First-principles data

formula & symmetry & case & theory & remark & result & lab value \\
\hline
Al8Se5S3 & Pm & +1.6% biaxial strain in the (001) plane & PBE+D3(BJ) & - & V/N 24.0 A^3/atom & - \\
Cd2SSe & No. 115 & -1.5% biaxial strain in the (110) plane & MACE-MPA-0 (machine-learned potential) & - & strain energy 1.429 meV/atom; mean in-plane stress σ_∥ (positive = tensile) -0.552 GPa & - \\
cadmium tin phosphide (CdSnP2) & No. 115 & at 2 GPa & MS2 & - & V/N 24.7 A^3/atom & - \\
In2B5AlN8 & No. 156 & - & PW91 & doubtful: it includes the strain energy of another functional's geometry & formation energy from the elements -0.28 eV/atom & - \\
InCu3O2 & No. 166 & at 5 GPa & PBEsol & - & change in cell volume -6.997 % & - \\
TaNb3O8 & No. 10 & - & PBEsol & - & formation energy from the elements -2.64 eV/atom & - \\
α-zirconium monosilicide & - & - & PBEsol & - & DOS within ~0.2 eV of E_F 0.260 states/eV per atom & - \\
manganese chromate (MnCrO4) & - & ultrathin sheet, on the lattice of FeCrO4 & PBEsol & doubtful & net magnetization 0.83 Bohr magnetons per atom & - \\
Si2TeS3 & No. 5 & - & PBE & - & formation energy from the elements -0.46 eV/atom & - \\
tin dioxide (SnO2) & No. 154 & - & r2SCAN & - & calculated energy gap 2.34 eV & SnO2 (P42/mnm): band gap 3.7 eV (n-type) \\
Cs2PdI6 & No. 139 & +1% biaxial strain in the (001) plane & PBEsol & - & a 8.954 Å; c-axis length 8.952 Å; density 5.246 g/cc; average nearest-neighbor distance ⟨d_NN⟩ 2.975 Å; shortest I–neighbor distance in the first coordination shell 2.633 Å; distance from I to its farthest first-shell neighbor 3.029 Å & unstrained Cs2PdI6 (I4/mmm): a = 8.987, c = 9.24 Å (single crystal, single-crystal X-ray diffraction) \\
hafnium silicate (HfSiO4) & No. 141 & +3.6% uniaxial strain along [100], other dimensions held & PBE & - & hole effective mass (harmonic mean over directions) 2.364 m_e; strain energy 15.57 meV/atom; stress along the uniaxial loading direction (positive for tension) 11.68 GPa & - \\
Fe2Re & No. 194 & - & PBE & - & formation energy from the elements -0.01 eV/atom & - \\
Hf3Bi2S3 & No. 189 & - & PET-OMAD-S (machine-learned potential) & - & formation energy from the elements -0.88 eV/atom & - \\
TiWGe & P-62m & -1% biaxial strain in the (11-20) plane & r2SCAN & - & a 6.994 Å; c-axis length 3.273 Å; density 10.82 g/cc; average nearest-neighbor distance ⟨d_NN⟩ 2.586 Å; shortest W–neighbor distance in the first coordination shell 2.487 Å; distance from W to its farthest first-shell neighbor 2.615 Å & - \\
cadmium sulfide (CdS) & No. 186 & - & PBEsol & - & hole effective mass (harmonic mean over directions) 0.287 m_e & CdS (phase not stated): hole mass 0.8 m_e (weighted average) \\